Computed values

V2O3 [P1] / HSE06 / computed bandgap: 2.51 eV [experimental value: V2O3 (monoclinic, C2/c): optical gap 0.66 eV (low-temperature insulating phase)]
BaLaCdNbO6 [P1] / HSE06 / computed bandgap: 4.68 eV
BaPb4S5 [Immm] / HSE06 / computed bandgap: 1.57 eV
In2ClF [P2_1/m] / r²SCAN+rVV10 / computed bandgap: 0.18 eV
C7H2Cl3N [P2_1/c] / r²SCAN+rVV10 / computed bandgap: 3.58 eV
Ac2SeO6 [Fm-3m] / r2SCAN / computed bandgap: 3.47 eV
MgHg2Cd2Te5 [I-4m2] / GW (G0W0 from r²SCAN) / computed bandgap: 1.18 eV
ordered Sc2Se0.5S2.5 [C2/m] / HSE06 / computed bandgap: 0.99 eV
C11H21NO7 [P2_1] / HSE06 / computed bandgap: 5.42 eV
PtTe2 [Cmcm] / HSE06 / computed bandgap: 0.00 eV [experimental value: PtTe2 (layered 1T, P-3m1): band gap 0.5 eV (monolayer, scanning tunneling spectroscopy)]
Nb2Co7 [Fmmm] / r2SCAN / computed bandgap: 0.00 eV
Ni2FeSi [P4/mmm] / HSE06 / computed bandgap: 0.00 eV
Ca8ZnCo3Si8O28 [P-4] / HSE06 / computed bandgap: 4.44 eV
LaPSe [Pnma] / HSE06 / computed bandgap: 0.94 eV
Ag2Ni3(HPO4)(PO4)2 [Ima2] / HSE06 / computed bandgap: 3.68 eV
C15H15NO3S [P-1] / HSE06 / computed bandgap: 4.77 eV
CaRuGe2 [P2_1/m] / r2SCAN / computed bandgap: 0.00 eV
Li3Nb2VO6 [C2/m] / HSE06 / computed bandgap: 1.15 eV
Ca2MgAg3 [P6_3/mmc] / r2SCAN / computed bandgap: 0.00 eV
Li2SrSe2 [P-3m1] / r2SCAN / computed bandgap: 3.41 eV
AgTi2Se4 [P2/m] / HSE06 / computed bandgap: 0.00 eV
Rb3TlAt4 [I4/mmm] / r²SCAN+rVV10 / computed bandgap: 3.07 eV
Co5Cr3O16 [Cm] / HSE06 / computed bandgap: 0.48 eV
CrTiS3 [R-3] / HSE06 / computed bandgap: 0.66 eV